Calculated properties

Formula	Space group	System	Functional	Remark	Result	experiment
AgAlP2S6	C2	-	r2SCAN+D4	-	shear modulus μ 20 GPa; modulus of elasticity 49 GPa	-
SrSiN2	P21/c	-	HSE06	-	calculated minimum vertical gap between the valence and conduction bands 4.20 eV; calculated E_gap with SO coupling 4.07 eV	band gap 4.2 eV (powder, diffuse reflectance), optical gap 4.2 eV (roughly, at an unstated temperature)
perovskite SrIrO3	Pnma	-	r²SCAN	-	formation energy per atom -1.8 eV atom⁻¹	-
SrTiGeO5	P21/c	-	r²SCAN	-	ρ_calc 4.67 g cm⁻³; signed distance to the hull of all other phases (positive above) -18 meV atom⁻¹; atomization energy per atom 5.93 eV atom⁻¹	-
ZrRh2Cu	P4/mmm	-	r²SCAN	-	room-temperature resistivity 19 μΩ·cm	-
Ag6SiO4(SO4)	I41/amd	Al-for-Si substitution (Al_Si)	the study of a defect (r2SCAN, against HSE06's band edges)	-	E_form (mid-gap Fermi level, growth conditions favoring the defect) 1.16 eV	-
Cu8Ga7AlO16	C2/m	(120) surface	r²SCAN	-	surface energy per unit area 0.9 J m-2	-
Y3Pd4	R-3	(14-50) surface	r²SCAN	-	work function 3.5 eV	-
SiSe	Cmc21	-	r2SCAN+D4	-	sliding energy barrier 4.40 meV/Å²	-
CdAl4Sb4S	R3m	-	r2SCAN+rVV10	-	ρ_calc 4.33 g cm⁻³; signed distance to the hull of all other phases (positive above) 16 meV atom⁻¹; atomization energy per atom 3.42 eV atom⁻¹	-
Nd2W3O12	C2/c	-	derived from HSE06, and from the study of self-trapping (r2SCAN, with the carrier's self-interaction removed), with any spin-orbit correction	4f levels left out	calculated bandgap with any SOC correction, minus the depth of the hole polaron level 2.64 eV	-
Na3AsSe3	P213	-	r2SCAN+rVV10	-	ρ_calc 3.72 g cm⁻³; signed distance to the hull of all other phases (positive above) -43 meV atom⁻¹; atomization energy per atom 3.03 eV atom⁻¹	-
Y6In2N	Fm-3m	-	r²SCAN	-	atomic volume 26 Å3/atom	-
ordered HgSe0.8S0.2	R3m	(10-11) surface	r²SCAN	-	surface energy per unit area 0.2 J m-2	-
Ni16Ti7SiO32	P-43m	-	HSE06	the magnetic order is undecided	magnetic moment per atom 0.0 μ_B/atom	-
ordered MgSe0.5S0.5	P3m1	-	r2SCAN+rVV10	-	magnetic moment per atom 0.0 μ_B/atom	-
orthorhombic ZnGeN2	Pna21	-	DD-r2SCANH with spin-orbit coupling	-	calculated E_gap 3.6 eV	band gap 3.3 eV (approximate value)
V20GaSi4C7	Cmm2	-	r²SCAN	-	shear modulus μ 171 GPa; modulus of elasticity 414 GPa	-
Cu2MgSiTeSe3	Cm	-	r²SCAN	-	ρ_calc 4.86 g cm⁻³; signed distance to the hull of all other phases (positive above) 47 meV atom⁻¹; atomization energy per atom 3.56 eV atom⁻¹	-
BaIn2P2	P21/m	-	r²SCAN	-	shear modulus μ 29 GPa; modulus of elasticity 71 GPa	-
BaCoSiO4	P63	-	r²SCAN	-	shear modulus μ 33 GPa; modulus of elasticity 87 GPa	-
Cu2ZrSn	Fm-3m	-	r²SCAN	-	magnetic moment per atom 0.0 μ_B/atom	-
La3CuO	Cmcm	-	r²SCAN	the magnetic order is undecided	largest atomic magnetic moment 0.06 Bohr magnetons; μ_0M_s 0.06 T; magnitude of the spin polarisation of the Fermi-level density of states 3 %	-
LaAu4	I4/mmm	(321) surface	r²SCAN	-	work function 4.3 eV	-